DFT results

Experimentally, CV (cubic, Fm-3m) has a density of 5.649 g/cm³. DFT (PBEsol) predicts that WC-type CV has a unit cell dimension a of 2.806 Å, a lattice parameter c of 2.654 Å, a density of 5.778 g/cc, a mean nearest-neighbour distance of 2.094 Å, a smallest first-neighbour distance of carbon of 2.094 Å and a first-shell C bond distance (max.) of 2.094 Å.
Experiment gives Ge (Fd-3m) a shear modulus of 55 GPa (polycrystal, 298 K), a Young's modulus of 131.6 GPa (isotropic aggregate from single-crystal data) and a Poisson's ratio of 0.207 (isotropic average of measured elastic constants). Experiment gives Ge (diamond, Fd-3m) a Vickers hardness of 780 kgf/mm². DFT (PBEsol) gives R8 Ge [R-3] an electronic density of states near the Fermi level (within about 0.2 eV) of 0.130 states/eV per atom, a Hill shear modulus of 42.80 GPa, a Young's modulus (Voigt–Reuss–Hill average) of 105.3 GPa, a relative total energy (P63/mmc phase taken as zero) of 99.37 meV atom⁻¹, a ν$_{VRH}$ of 0.230 and an estimated Vickers hardness (empirical correlation) of 6.463 GPa.
DFT (r2SCAN) predicts that the tungsten molybdenum nitride WMoN [R3m, No. 160] (on the lattice of TaMoN) has a calculated E$_g$ of 0.00 eV.
DFT (PBE) gives intermetallic KCo$_2$In$_9$ [P6/mmm, No. 191] (at 0.5 GPa) a change in cell volume of -1.007 %.
When GeTe (Fm-3m) is measured, the volume is 26.81 Å³/atom (diffraction). DFT (PBE) gives rock-salt GeTe a volume of 27.1 Å³ per atom.
Measurements on unstrained BN (phase not stated) find a static permittivity of 4 (ceramic, at 1 MHz). PBE+D3(BJ) gives w-BN (-0.75% biaxial strain in the (0001) plane) a static dielectric constant κ of 6.7.
DFT (PBEsol) predicts that the sodium indium phosphide Na$_3$In$_3$P$_2$ [Pmmm, No. 47] has a density of 3.270 g/cc, a mean nearest-neighbour distance of 2.805 Å, a unit cell dimension a of 5.074 Å, a lattice constant b of 5.396 Å, a lattice parameter c of 8.816 Å and an In-site bond distance averaged over the first neighbor shell of 2.904 Å.
DFT (PBEsol) gives PdNiSi2 [Pmn21] (remark: doubtful: it includes the strain energy of another functional's geometry) a ΔE$_f$ of -0.54 eV atom⁻¹.